First-principles data

As measured, Ba0.5Ca0.5CO3 (P21) has a volume of 13.45 Å³/atom (diffraction). At the r2SCAN level, ordered Ba<sub>0.5</sub>Ca<sub>0.5</sub>CO<sub>3</sub> [P-1] shows a volume per atom of 14.1 Å³/atom.

According to r2SCAN, PdNiFe<sub>2</sub> [I-4m2] has a ΔE<sub>f</sub> of -0.04 eV/atom.

According to r2SCAN+rVV10, IrThI [P-3m1] has a magnetic moment per atom of 0.00 μB per atom.

At the PBEsol level, HgPb<sub>2</sub>F<sub>6</sub> [P2<sub>1</sub>/c] shows a calculated band gap of 2.44 eV.

According to r2SCAN linear response, mean field, CoNiSe<sub>2</sub> [P-3m1] (transition: Curie) has a mean-field Curie temperature from linear-response theory of 249 K.

According to a fit to the RPA's screening (on r2SCAN's bands), Mg<sub>2</sub>PI [R-3m] has a range-separation parameter of 1.19 Å⁻¹.

At the r2SCAN+U level, LiMn<sub>2</sub>O<sub>6</sub>P [P-1] shows a ΔE<sub>f</sub> of -2.28 eV/atom.

At the r2SCAN+rVV10 level, FrAs<sub>4</sub>O<sub>6</sub>Cl [P6/mmm] shows a volume per atom of 19.2 Å³/atom.

According to PBE, Sr<sub>3</sub>BrF<sub>5</sub> [Cmcm] has a volume per atom of 18.2 Å³/atom.

According to r2SCAN+U, Cr<sub>4</sub>B<sub>6</sub>O<sub>15</sub> [P2<sub>1</sub>] has a D<sub>calc</sub> of 3.23 g/cm3 and an E<sub>hull</sub> (compound itself excluded from the hull) of 39 meV per atom.

At the r2SCAN level, U<sub>9</sub>B<sub>2</sub>N<sub>9</sub> [Cmmm] shows a ΔE<sub>f</sub> of -1.41 eV/atom.

At the r2SCAN+D4 level, Nb<sub>2</sub>TiBr<sub>6</sub> [P1] shows a volume per atom of 26.1 Å³/atom.

At the r2SCAN level, Nb<sub>3</sub>ScB<sub>8</sub> [P6/mmm] shows a magnetic moment per atom of 0.00 μB per atom.

According to PBE, Er2Mg3 [I4/mmm] (no spin) has a bulk modulus K of 43 GPa.

According to PBE, ε-iron monosilicide has a volume per atom of 11.0 Å³/atom.

At the r2SCAN level, LaTiO<sub>3</sub> (lanthanum titanium trioxide) [R-3c] shows a D<sub>calc</sub> of 6.31 g/cm3, an E<sub>hull</sub> (compound itself excluded from the hull) of 11 meV per atom, an E<sub>coh</sub> per atom of 6.94 eV/atom and a DOS at E<sub>F</sub> of 0.36 per eV per atom.